{"formula": "Fe3PdB2", "sg": "Fmm2", "xc": "LDA", "net magnetization [μB per atom]": 1.02}
{"formula": "tetragonal Fe1 Mn1 Zn4", "sg": "P4/mmm, No. 123", "case": "uniaxial strain ∥ [100]: +1.6%, transverse dimensions constant", "xc": "LDA", "net magnetization [μB per atom]": 0.85}
{"formula": "cubic Cs2 F6 Mn1 V1", "sg": "Fm-3m, No. 225", "case": "with the lattice vectors of Rb2VMnF6", "xc": "HLE16", "net magnetization [μB per atom]": 0.20}
{"formula": "rhombohedral Al1 Mn1 O3", "sg": "R-3, No. 148", "xc": "r2SCAN+rVV10", "remark": "not the ground state", "net magnetization [μB per atom]": 0.80}
{"formula": "tetragonal Ba1 Ni2 O7 Sn2", "sg": "I4/mmm, No. 139", "xc": "r2SCAN+rVV10", "remark": "not the ground state", "net magnetization [μB per atom]": 0.33}
{"formula": "MnAu4", "sg": "C2/m", "xc": "vdW-DF-C09", "remark": "not the ground state", "net magnetization [μB per atom]": 0.00, "experiment": "MnAu4 (Ni4Mo type, I4/m): saturation moment per atom = 0.83 μB (extrapolated to 0 K)"}
{"formula": "monoclinic Fe2 Mg1 O3", "sg": "C2/m, No. 12", "case": "at p = 1.5 GPa", "xc": "optB88-vdW", "remark": "not the ground state", "net magnetization [μB per atom]": 0.00}
{"formula": "rhombohedral S2 V1", "sg": "R3m, No. 160", "case": "-2.4% [1-100] uniaxial strain", "xc": "PBEsol+SOC", "net magnetization [μB per atom]": 0.23}
{"formula": "Fe2InB2", "sg": "Cmmm", "xc": "mTASK", "net magnetization [μB per atom]": 0.00}
{"formula": "hexagonal C1 Ni1 V1", "sg": "P-62m, No. 189", "xc": "r²SCAN", "net magnetization [μB per atom]": 0.19}
{"formula": "TiCo2Ge", "sg": "Fm-3m", "case": "+2% biaxial strain in the (110) plane, other dimensions held", "xc": "PBEsol", "net magnetization [μB per atom]": 0.50, "experiment": "unstrained TiCo2Ge (L2_1 Heusler, Fm-3m): saturation moment per atom = 0.485 μB (5 K, SQUID magnetometry)"}
{"formula": "tetragonal Co2 Ga3 Mn1", "sg": "P4/mmm, No. 123", "case": "(110) in-plane biaxial strain of -3.6%", "xc": "LDA", "net magnetization [μB per atom]": 0.38}
{"formula": "rhombohedral Ag1 Ni4", "sg": "R-3m, No. 166", "xc": "HISS", "net magnetization [μB per atom]": 0.74}
{"formula": "tetragonal Ga1 Mn1 Sn1", "sg": "I4mm, No. 107", "xc": "PBEsol", "net magnetization [μB per atom]": 0.00}
{"formula": "Sr2IrNiO6", "sg": "Fm-3m", "xc": "HSE06", "net magnetization [μB per atom]": 0.50}
{"formula": "MnFeInGa", "sg": "Pmmm", "xc": "HSE06", "net magnetization [μB per atom]": 1.67}
{"formula": "tetragonal Ge1 Mn3", "sg": "I4/mmm, No. 139", "case": "(100) in-plane biaxial strain of -1%", "xc": "LDA", "remark": "not the ground state", "net magnetization [μB per atom]": 1.05, "experiment": "unstrained Ge1 Mn3 (D0_22, I4/mmm): saturation moment per atom = 0.23 μB (298 K, composition Mn3.4Ge)"}
{"formula": "tetragonal Cl2 Mn1 O2 Sr2", "sg": "I4/mmm, No. 139", "case": "-1.6% [001] uniaxial strain", "xc": "MS1", "net magnetization [μB per atom]": 0.71}
{"formula": "rhombohedral Ni1 O6 Sc2 Si1", "sg": "R-3, No. 148", "xc": "r²SCAN", "net magnetization [μB per atom]": 0.20}
{"formula": "TiAl3-type VPd3", "case": "(001) in-plane biaxial strain of +2%", "xc": "HISS", "remark": "doubtful: the cell isn't fully relaxed", "net magnetization [μB per atom]": 0.68}
{"formula": "hexagonal Fe1 Ir6 Nb1", "sg": "P-6m2, No. 187", "xc": "SCAN", "remark": "not the ground state", "net magnetization [μB per atom]": 0.41}
{"formula": "cubic In1 O6 Ru1 Sr2", "sg": "Fm-3m, No. 225", "xc": "SCAN+rVV10", "remark": "not the ground state", "net magnetization [μB per atom]": 0.30}
{"formula": "orthorhombic O3 V1 Zn1", "sg": "Cmcm, No. 63", "xc": "r²SCAN", "net magnetization [μB per atom]": 0.20}
{"formula": "InGeCrF6", "sg": "P3", "xc": "TPSSh", "net magnetization [μB per atom]": 0.33}